DFT results

At the r²SCAN level, W<sub>4</sub>CaSr<sub>3</sub>Ba<sub>8</sub>O<sub>24</sub> (space group P-1, #2) shows a r2SCAN E<sub>g</sub> w/o SOC of 3.36 eV. According to r²SCAN, BiGaPd<sub>2</sub>Hf<sub>2</sub> (space group I-42d, #122) has a r2SCAN E<sub>g</sub> w/o SOC of 0.42 eV. At the r²SCAN level, CaCsP<sub>3</sub>O<sub>9</sub> (space group Pnma, #62) shows a r2SCAN E<sub>g</sub> w/o SOC of 6.11 eV. According to r²SCAN, UAlLaO<sub>6</sub> (space group P-31c, #163) has a r2SCAN E<sub>g</sub> w/o SOC of 2.16 eV. At the r²SCAN level, K4P2S6·4H2O (space group P21/c) shows a r2SCAN E<sub>g</sub> w/o SOC of 3.32 eV. At the r²SCAN level, strontium titanium trioxide (space group Imma, #74) shows a r2SCAN E<sub>g</sub> w/o SOC of 2.31 eV. As measured, SrTiO3 (perovskite, Pm-3m) has a band gap of 3.25 eV (ellipsometry). According to r²SCAN, C<sub>11</sub>H<sub>9</sub>N<sub>3</sub>O<sub>2</sub>S (space group P2<sub>1</sub>, #4) has a r2SCAN E<sub>g</sub> w/o SOC of 1.00 eV. According to r²SCAN, C<sub>18</sub>H<sub>16</sub>BrFO<sub>2</sub> (space group P1, #1) has a r2SCAN E<sub>g</sub> w/o SOC of 4.08 eV. At the r²SCAN level, BaSr(SO4)2 (space group P-3m1) shows a r2SCAN E<sub>g</sub> w/o SOC of 5.64 eV. According to r²SCAN, Cs<sub>2</sub>BaO<sub>4</sub> (space group I-42d, #122) has a r2SCAN E<sub>g</sub> w/o SOC of 2.99 eV. According to r²SCAN, Al<sub>2</sub>Si<sub>2</sub>O<sub>9</sub>H<sub>4</sub> (space group Cc, #9) has a r2SCAN E<sub>g</sub> w/o SOC of 5.93 eV. At the r²SCAN level, Ba2MgSi2O7 (space group C2/c) shows a r2SCAN E<sub>g</sub> w/o SOC of 5.23 eV. Measurements on Ba2MgSi2O7 (phase not stated) find a band gap of 7.44 eV (approximate, host of Eu-doped phosphor, photoluminescence excitation). According to r²SCAN, PbAgAsS<sub>3</sub> (space group P2<sub>1</sub>/c, #14) has a r2SCAN E<sub>g</sub> w/o SOC of 1.58 eV. According to r²SCAN, HfPdSr<sub>2</sub>O<sub>6</sub> (space group Fm-3m, #225) has a r2SCAN E<sub>g</sub> w/o SOC of 1.81 eV. At the r²SCAN level, C<sub>7</sub>H<sub>6</sub>O<sub>3</sub>S (space group P2<sub>1</sub>/c, #14) shows a r2SCAN E<sub>g</sub> w/o SOC of 2.62 eV. At the r²SCAN level, Rb2SrPbCl6 (space group P21/c) shows a r2SCAN E<sub>g</sub> w/o SOC of 4.87 eV.